| crystal | symmetry | system | functional | result | measured |
|---|---|---|---|---|---|
| Li2H6PtO6 | P-3 | Cd substituting for Li, 1 in 6 | HSE06+D3(BJ) | calculated width of the largest electronic gap close to E$_{F}$ 3.242 eV; calculated HOMO-LUMO gap 0.000 eV; net spin magnetization integrated over the cell 0.998 Bohr magnetons; maximum site-projected spin moment 0.216 Bohr magnetons | - |
| Cd3ZnSSe3 | Amm2 | neutral Se vacancy (next to 3 Cd and 1 Zn), 32-atom cell | HSE | calculated width of the largest electronic gap close to E$_{F}$ 2.238 eV; calculated HOMO-LUMO gap 2.238 eV | - |
| ordered Cd$_{0.6}$Zn$_{0.4}$Te | Cm | Pb-on-Cd substitution (site 3 of 3), substitution level 1/9 | GGA-PBEsol | calculated width of the largest electronic gap close to E$_{F}$ 0.625 eV; calculated HOMO-LUMO gap 0.625 eV | Cd0.6Zn0.4Te (alloy, F-43m): band gap = 1.84 eV (film, 4.5 K, exciton photoluminescence plus binding energy) |
| BiSb$_{5}$S$_{2}$Te$_{7}$ | P1 | Sn-on-Sb substitution (site 2 of 5), substitution level 1/10 | HSE06+D3(BJ) | calculated width of the largest electronic gap close to E$_{F}$ 0.366 eV; calculated HOMO-LUMO gap 0.000 eV | - |